formula	space group	case	method	remark	result	measured
Sc-Zr-Cu compound Sc<sub>3</sub>ZrCu<sub>2</sub>	P4/mmm	under biaxial strain of -1.2% in the (001) plane	PBEsol	-	density of states within about 0.2 eV of the Fermi level 0.901 states/eV per atom; energy relative to the unstrained cell 2.564 meV/atom; mean in-plane stress, positive in tension -1.742 GPa	-
CsGeSbI6	P312	at 3 GPa	LDA	-	lowest optical phonon at the zone centre (negative if imaginary) -30.21 cm⁻¹	-
AlTe	R-3m	-1.5% biaxial strain in the (0001) plane	r²SCANh	-	theoretical band gap 1.73 eV	-
sodium bismuth tantalum oxide (NaBi<sub>2</sub>TaO<sub>6</sub>)	R3	under biaxial strain of -3% in the (10-10) plane	PBEsol	-	lowest optical phonon at the zone centre (negative if imaginary) 84.97 cm⁻¹; mean electronic relative permittivity 5.716; long-wavelength refractive index (mean over directions) 2.391	-
beryllium copper chloride (BeCu<sub>2</sub>Cl<sub>4</sub>)	I-42m	-	r2SCAN	-	density 3.287 g/cm³; mean distance to the nearest neighbour 2.114 Å; lattice constant a 5.377 Å; lattice constant c 9.712 Å; mean distance from the Cl site to its 3 nearest neighbours 2.222 Å	-
lithium barium sulfide (Li<sub>2</sub>BaS<sub>2</sub>)	I4/mmm	-	DD-r²SCANH	-	theoretical smallest direct gap 3.531 eV	-
In-Y-Ag compound InY<sub>2</sub>Ag	P4/mmm	-	PBEsol	-	volume 24.3 Å³ per atom	-
Ti2Pt2GaSb	I-42d	-	LDA	-	formation energy -0.81 eV per atom	-
rhodium nickel phosphide (RhNiP)	F-43m	-	PBEsol	-	bulk modulus 230 GPa	-
Cu<sub>2</sub>ZnSnS<sub>4</sub> (CZTS)	I-4	-4.5% uniaxial strain parallel to [001]	PBEsol	without LO-TO splitting	highest zone-center phonon frequency 340 cm⁻¹	unstrained Cu2ZnSnS4 (I-4): highest zone-centre phonon = 352 cm⁻¹ (single crystal, polarised Raman scattering)
BeCaSi<sub>2</sub>As<sub>4</sub>	I-4	-	PET-MAD-S 1.6 (machine-learned potential)	-	shear modulus (Hill average) 13.94 GPa; Young's modulus (Hill average) 38.74 GPa; elastic constant C11 94.34 GPa; elastic constant C12 49.39 GPa; elastic constant C13 50.74 GPa; elastic constant C33 58.18 GPa	-
Ta-Pd compound Ta<sub>3</sub>Pd<sub>2</sub>	I4/mmm	under biaxial strain of -1% in the (001) plane	SevenNet-0 (machine-learned potential)	-	energy relative to the unstrained cell 1.287 meV/atom; mean in-plane stress, positive in tension -1.201 GPa	-
Pt-Au compound Pt<sub>3</sub>Au<sub>5</sub>	R-3m	-	r2SCAN	-	resistivity from phonons at 300 K (in the basal plane) 5.410 μΩ cm; resistivity from phonons at 300 K (along c) 3.811 μΩ cm; electron-phonon coupling constant λ 0.169; electrons' mean free path at 300 K 23.29 nm	-
calcium magnesium selenide (Ca<sub>2</sub>MgSe<sub>3</sub>)	P-3m1	lattice fixed to that of Ca<sub>2</sub>MgS<sub>3</sub>	LDA	-	theoretical band gap 1.47 eV	-
lanthanum bismuth oxide (La<sub>2</sub>BiO<sub>2</sub>)	I4/mmm	under biaxial strain of +1.6% in the (001) plane	WC	-	theoretical band gap 0.00 eV	-
BiSb3S4Te2	Cm	-2% uniaxial strain along [010]	r²SCAN+D3(BJ)	-	longest distance from Bi to its first shell of neighbours 2.924 Å; mean transverse strain 0.667 %	-
AlGa<sub>3</sub>Sb<sub>2</sub>As<sub>2</sub>	Pmm2	-	LDA	doubtful: it includes the strain energy of another functional's geometry	formation energy -0.20 eV per atom	-
magnesium chromium oxide (MgCr<sub>2</sub>O<sub>5</sub>)	Cmcm	lattice fixed to that of MgV<sub>2</sub>O<sub>5</sub>	PBEsol+U	-	density of states within about 0.4 eV of the Fermi level 0.289 states/eV per atom; spin polarisation near the Fermi level 100 %; largest spin moment on one atom 1.777 μB	-
Cu<sub>5</sub>Si (pentacopper silicide)	R32	-	HSE06	-	lowest optical phonon at the zone centre (negative if imaginary) 96.38 cm⁻¹	-
Cd<sub>2</sub>Mg<sub>2</sub>SeTe<sub>3</sub>	Amm2	-	PET-OMat-S (machine-learned potential)	without LO-TO splitting	highest zone-center phonon frequency 263 cm⁻¹	-
La-Fe-Ni-Au compound La<sub>3</sub>FeNiAu<sub>2</sub>	Cm	-	PBEsol	not the ground state	mean distance from Ni to its 2 nearest neighbours 2.264 Å; mean distance from Fe to its 2 nearest neighbours 2.264 Å	-
GeSi6C	P3m1	-	r2SCAN	-	lowest optical phonon at the zone centre (negative if imaginary) 77.70 cm⁻¹	-
yttrium indium aluminum nitride (YInAl<sub>2</sub>N<sub>4</sub>)	I-4	-	PBEsol	-	elastic constant C33 165.1 GPa; elastic constant C44 97.34 GPa; Poisson's ratio (Hill average) 0.337; longitudinal speed of sound in a polycrystal 6.864 km/s; transverse speed of sound in a polycrystal 3.406 km/s; elastic Debye temperature 482.0 K	-
Ga<sub>2</sub>Na<sub>2</sub>S<sub>3</sub>Se	C2	-	HSE06	-	formation energy -1.06 eV per atom	-